Computed values

monoclinic Cl₄InK₂Rb in P2/m, #10 by PET-OMAD-S (machine-learned potential) (remark: without LO-TO splitting) → highest optical phonon frequency at Γ 148 cm⁻¹
monoclinic BiO₅V in C2/c, #15 by PBEsol (remark: without LO-TO splitting) → highest optical phonon frequency at Γ 881 cm⁻¹
monoclinic CaPb₂SnTe₄ in P2/m, #10 by r2SCAN (remark: without LO-TO splitting) → highest optical phonon frequency at Γ 167 cm⁻¹
cubic Pt₂Si in Fm-3m, #225 by r2SCAN (remark: without LO-TO splitting) → highest optical phonon frequency at Γ 329 cm⁻¹
cubic InMgPdRu in F-43m, #216 by AM05 (remark: without LO-TO splitting) → highest optical phonon frequency at Γ 283 cm⁻¹
tetragonal BiTe₃ in P4/mmm, #123 by LDA (remark: without LO-TO splitting) → highest optical phonon frequency at Γ 152 cm⁻¹
Sc4SSe3Te2 in R3m by r2SCAN+D3(BJ) (remark: without LO-TO splitting) → highest optical phonon frequency at Γ 312 cm⁻¹
orthorhombic Al₂GaN₄Sc in Cmmm, #65, at 4 GPa by r2SCAN (remark: without LO-TO splitting) → highest optical phonon frequency at Γ 778 cm⁻¹
hexagonal CCoN₂ in P6₃/mmc, #194 by PBEsol (remark: without LO-TO splitting) → highest optical phonon frequency at Γ 1935 cm⁻¹
beta-AgAlO₂, -2.4% (001) biaxial strain by r2SCAN (remark: without LO-TO splitting) → highest optical phonon frequency at Γ 879 cm⁻¹; vs expt.: unstrained AgAlO2 (3-layer polytype, R-3m): highest zone-centre phonon = 711 cm⁻¹ (powder, Raman)
BeZn3S2Se2 in Cmm2, +1% biaxial strain in the (001) plane by PBEsol (remark: without LO-TO splitting) → highest optical phonon frequency at Γ 477 cm⁻¹
rhombohedral Cd₄STe₄Zn in R3m, #160, -1% (11-20) biaxial strain by PBEsol (remark: without LO-TO splitting) → highest optical phonon frequency at Γ 272 cm⁻¹
CeSnO4 in P4/mmm, -1.5% biaxial strain in the (001) plane by SevenNet-l3i5 (machine-learned potential) (remark: without LO-TO splitting) → highest optical phonon frequency at Γ 592 cm⁻¹
L12 AlNi₃ by SOGGA (remark: without LO-TO splitting) → highest optical phonon frequency at Γ 353 cm⁻¹
hexagonal SeTe₂Zn₃ in P6₃mc, #186 by PET-MAD-S 1.6 (machine-learned potential) (remark: without LO-TO splitting) → highest optical phonon frequency at Γ 232 cm⁻¹
monoclinic BiSbSe₂Te in P2₁/m, #11, at 1 GPa by rVV10 (remark: without LO-TO splitting) → highest optical phonon frequency at Γ 173 cm⁻¹; vs expt.: BiSbSe2Te (alloy, R-3m) at ambient pressure: highest zone-centre phonon = 186.6 cm⁻¹ (5 K, Raman)